We ran B3LYP on ZrSe3 [P21/m] (remark: it relaxed far from the starting structure) and found that its calculated Eg^dir is 1.92 eV.
When hexagonal perovskite Nb4Ba5O15 is calculated with HSE, the calculated Eg^dir is 4.26 eV. In experiments on it, the smallest direct gap is 3.9 eV (powder, diffuse reflectance).
When geikielite (TiMgO3) is calculated with revTPSS, the calculated Eg^dir is 3.74 eV. As measured, TiMgO3 (R-3) has a band gap of 3.7 eV (geikielite).
We ran r2SCANh on rhodochrosite (MnCO3) and found that its calculated Eg^dir is 4.96 eV.